Calculated properties

DD-r²SCANH with spin-orbit coupling run on Cd3(BO3)N (R3m) finished: theoretical energy gap = 1.93 eV
r²SCAN+rVV10 run on (S12)(CO2) (R-3m) finished: bulk modulus B = 11 GPa
r²SCAN run on magnesium silicon arsenide (Pmc21) finished: theoretical minimum direct band gap = 0.61 eV [expt.: MgSiAs2 (I-42d): band gap 1.83 eV]
r²SCAN+rVV10 run on K2Zn2Ga7P9 (Imm2) finished: atomic volume = 21.4 Å3/atom
r²SCAN run on Ba6La2Al3IrO15 (Cmc21) finished: theoretical density = 6.32 g/cm3, energy relative to competing phases = -4 meV/atom, cohesive energy of the solid = 6.02 eV atom⁻¹
the study of a defect in DD-RSH-CAM (with r²SCAN's lattice and size correction) run on post-titanite CaGe2O5, N at the O position (N_O) finished: EC − ED (DD-RSH-CAM) = 3.89 eV, DD-RSH-CAM acceptor transition level of the defect relative to the valence band maximum = 3.79 eV, depth of the deepest CTL from the closest band edge (DD-RSH-CAM functional) = 2.75 eV
r²SCAN run on CoIrP (F-43m) finished: atomic volume = 12.8 Å3/atom
r²SCAN run on W3Te2Se4 (C2/m) finished: net magnetic moment μ = 0.00 Bohr magnetons per atom
HSE06 run on La3ThW6O24 (P1), NM calculation finished: theoretical density = 6.91 g/cm3
r²SCAN run on Na15MgRh8F48 (P312), (0001) surface plane finished: surface formation energy = 0.36 J/m^2
r²SCAN+rVV10 run on Ni2Pd4AgAu3 (P4mm) finished: bulk modulus B = 179 GPa
r²SCAN, against HSE06's band edges run on SrSiN2 (P21/c), B at the Si position (B_Si) finished: dopant acceptor ionisation energy from the valence-band edge = 0.91 eV, depth ΔE of the deepest defect level from the closer of Ec and Ev = 0.91 eV
r²SCAN run on Cr2NbO3 (P4/mmm), (100) surface plane finished: E_vac − EF = 4.60 eV
r²SCAN+rVV10 run on La (P4132) finished: atomic volume = 36.3 Å3/atom [expt.: La (Fm-3m): volume 37.13 Å³/atom (diffraction)]
r²SCAN run on Si9O17 (P31), (10-10) surface (remark: may be polar) finished: surface formation energy = 1.76 J/m^2
r²SCAN+rVV10 run on Rb2MgSe2 (Ibam) finished: atomic volume = 33.2 Å3/atom